Within r2SCAN+rVV10, Gd6Zn23 (No. 225) is found to have a largest atomic moment of 7.19 μB, a magnetisation of 0.00 T, a size of the spin polarisation at Fermi level of 0.00 % and a lead of parallel spins over the best other order of -30 meV per magnetic atom.
Within GGA-PBEsol, ZnSiBiSb (R3m) is found to have a density of 6.11 g/cm³, an energy above competing phases of 245 meV/atom and a states at Fermi level of 0.32 per eV per atom.
Within r²SCAN, the neutral Pt vacancy in Cu3Au-type MnPt3 is found to have a change of the net moment by a vacancy of -0.82 μB.
Nb2NiS5 (No. 63) (scheme: MBD-FI, parts: layers) was studied in HSE06+TS (on r2SCAN+rVV10's structures), where its exfoliation energy in HSE06+TS equals 32.3 meV/Å².
The (0001) facet of Mn2Ga2Se5 (No. 164) was studied in r2SCAN+rVV10, where its surface energy equals 0.13 J/m².
Within r²SCAN, the (110) facet of BiGa26N27 (No. 225) (remark: may be polar) is found to have a surface energy of 1.11 J/m².
SrRh2Si2 (No. 139) was studied in r²SCAN, where its elongation of the equilibrium shape equals 1, its flatness of the equilibrium shape equals 1.44, its share of the equilibrium shape on its main form of face equals 38 %, its mean surface energy of the equilibrium shape equals 1.35 J/m², its formation energy of a 5 nm particle equals -0.789 eV per atom and its sphericity of the equilibrium shape equals 0.94.
Within r²SCAN, MnFe6Al5 (No. 65) is found to have a shear modulus of 58 GPa and a Young's modulus of 144 GPa.
Mn2Al (No. 139) was studied in r²SCAN, where its shear modulus equals 76 GPa and its Young's modulus equals 176 GPa.
Within r2SCAN+rVV10, Ir2VTe2 (No. 55) is found to have a net moment of 0.00 μB per atom.
NiMn2S4 (No. 227) was studied in r²SCAN, where its density equals 4.18 g/cm³, its energy above competing phases equals 3 meV/atom, its cohesive energy equals 4.10 eV/atom and its states at Fermi level equals 0.36 per eV per atom.
The (01-12) facet of ordered ErTe0.5S0.5 (No. 160) was studied in RPBE (remark: on the Er side of (01−12), next to Er), where its energy of H2's fragments side by side in RPBE equals -1.37 eV.
The (010) surface of Hf2AgN (Cmcm) was studied in the study of adsorption in HSE06+D4 (starting from r2SCAN's structures), where its adsorption energy of O by HSE06+D4 equals -2.23 eV, its adsorption energy of S by HSE06+D4 equals -3.25 eV and its adsorption energy of O less that of S by HSE06+D4 equals 1.015 eV.
NbMn2 Laves phase (non-spin-polarized) was studied in r²SCAN, where its theoretical band gap equals 0.00 eV.
Within r²SCAN, KLiGd2Mo4O16 (C2/c) is found to have an energy of formation of -2.61 eV per atom.
Ba2CuZr3F20 (No. 1) was studied in HSE, where its theoretical least direct gap equals 3.88 eV.
Within G0W0 from r2SCAN, SrY2O4 (No. 62) is found to have a theoretical band gap by G0W0 of 6.05 eV. When it is measured, the band gap is 6.1 eV (vacuum-ultraviolet reflectance).
InSb3Se6 (No. 11) was studied in the study of doping limits (r2SCAN+rVV10, against HSE06's band edges), where its n-type doping limit below the conduction-band bottom equals 0.24 eV and its p-type doping limit above the valence-band top equals -0.55 eV.
The (111) surface of L12 FePt3 (Pm-3m) was studied in r²SCAN (remark: on (111), S next to Fe and Pt, H to Pt), where its energy of H2S's fragments side by side in r2SCAN equals -2.19 eV.
K10O3I4 (No. 139) was studied in r²SCAN, where its density equals 2.91 g/cm³, its energy above competing phases equals 0 meV/atom and its cohesive energy equals 2.75 eV/atom.
The (110) surface of V2WOs (Fm-3m) was studied in r²SCAN, where its work function equals 4.85 eV.
Cu16Zn7CrSn8S32 (No. 5) was studied in HSEsol (remark: the magnetic order is undecided), where its net moment equals 0.06 μB per atom.
Ti3Tc2Zn (P4/mmm) was studied in r2SCAN+rVV10, where its volume equals 14.9 Å³ per atom.
Within r²SCAN, the (100) surface of Zr2Zn (I4/mmm) is found to have a surface energy of 1.86 J/m².